Crystal	Symmetry	System	Functional	Remark	Theoretical band gap [eV]	measured
monoclinic Ga6PAs5	#8	-	HSE06@PBE	-	1.13	-
(110)-oriented cubic indium nitride surface	#216	5.4 Å film	DFT-HSE06	-	1.34	bulk InN (zincblende, F-43m): band gap 0.61 eV (direct)
(11-20)-oriented rhombohedral CaHfO2F2 surface	#160	7.3 Å film	DFT-PBE	-	4.81	-
monoclinic Ge2SnSi3N8	#8	-	PW91	-	1.67	-
ZnS	-	(10-10) film, about 10 Å thick, with Se for the outermost S	DFT-PBE	-	1.77	-
(11-20)-oriented trigonal Ga3P2As surface	#156	5.8 Å film	HSE06@PBE	-	0.84	-
(100)-oriented tetragonal Al3PAs2 surface	#119	10.0 Å film	revPBE	-	0.90	-
(100)-oriented monoclinic InGaSeTe surface	#5	12.7 Å film	DFT-PBEsol	-	0.76	-
hexagonal gallium(II) sulfide	#187	two-dimensional crystal, 1 layer	PBE+D3(BJ)	-	2.55	GaS (hexagonal layered, P63/mmc): optical gap 3.02 eV (few layers, film, 2 layers, UV-visible absorption spectroscopy)
AlBNP	P-6m2	-	DFT (LDA)	doubtful: the gap is so narrow that the bands may be crossed or inverted	0.09	-
rhombohedral ordered PbS0.5Se0.5	#166	-	HSE06@PBE	-	0.59	PbS0.5Se0.5 (alloy, Fm-3m): band gap 0.33 eV (300 K)
monoclinic PbSnBr4	#12	two-dimensional crystal, 1 layer	DFT (LDA)	-	2.13	-
monoclinic ordered Bi2S1.5Se1.5	#6	two-dimensional crystal, 1 layer	PBE0@PBE	-	2.29	-
(110)-oriented anatase-type zirconia surface	-	4.2 Å film	HSE06@PBE	-	4.72	bulk ZrO2 (phase not stated): band gap 5.8 eV (indirect)
(11-20)-oriented rhombohedral SrPtZnGa surface	#160	10.9 Å film	DFT-PBEsol	-	0.00	-
(100)-oriented orthorhombic perovskite strontium hafnate surface	#62	11.5 Å film	DFT (LDA)	-	3.78	SrHfO3 (Pnma): band gap 6.1 eV (film, spectroscopic ellipsometry)
MgBeO2	P3m1	-	HSE06@PBE	-	6.29	-
monoclinic Mg2Cd3HgTe6	#5	-	HSE06@PBE	-	1.57	-
(100)-oriented orthorhombic TiNbO4 surface	#65	10.0 Å film	optB88-vdW	-	0.00	-
(100)-oriented tetragonal ordered Hf0.5Ti0.5O2 surface	#119	7.8 Å film	HSE03	-	4.30	Hf0.5Ti0.5O2 (orthorhombic, Pbcn): optical gap 3.42 eV (nanostructure, nanocrystalline sputtered film, allowed indirect transition, optical transmission)
(100)-oriented monoclinic magnesium metagermanate surface	#12	10.7 Å film	DFT-PBEsol	-	1.99	bulk MgGeO3 (Pbca): optical gap 5.68 eV (polycrystal, 295 K, diffuse reflectance)
(110)-oriented chalcopyrite copper gallium diselenide surface	-	5.9 Å film	DFT-PBEsol	-	0.57	bulk CuGaSe2 (I-42d): band gap 1.7 eV (experimental value quoted from Samanta)
(001)-oriented monoclinic bismuth antimonide surface	#10	19.2 Å film	DFT-HSE06	-	0.00	-
monoclinic Ti2GeO6	#5	-	PBE0	-	6.21	-
orthorhombic In6P2Sb3As	#25	-	AM05	-	0.00	-
(010)-oriented orthorhombic CoNiB surface	#46	9.8 Å film	DFT-PBEsol	-	0.00	-
NiSBr	Pmmn	-	rev-vdW-DF2	-	0.00	-
(11-20)-oriented trigonal Al2NP surface	#156	6.9 Å film	DFT-PBEsol	-	1.51	-
cinnabar CdTe	P3121	(10-10) surface, 5.2 Å film	DFT-r2SCAN	-	1.61	bulk CdTe (F-43m): band gap 1.45 eV (298 K)
MgZnSe2	R3m	(11-20) surface, 10.2 Å film	DFT (LDA)	-	2.01	-
(11-20)-oriented rhombohedral InAlPAs surface	#160	4.1 Å film	DFT-PBEsol	-	1.79	-
monoclinic hafnium trisulfide	#11	-	HSE06@PBE	-	2.00	optical gap 1.95 eV (ZrSe3 type, diffuse reflectance spectroscopy)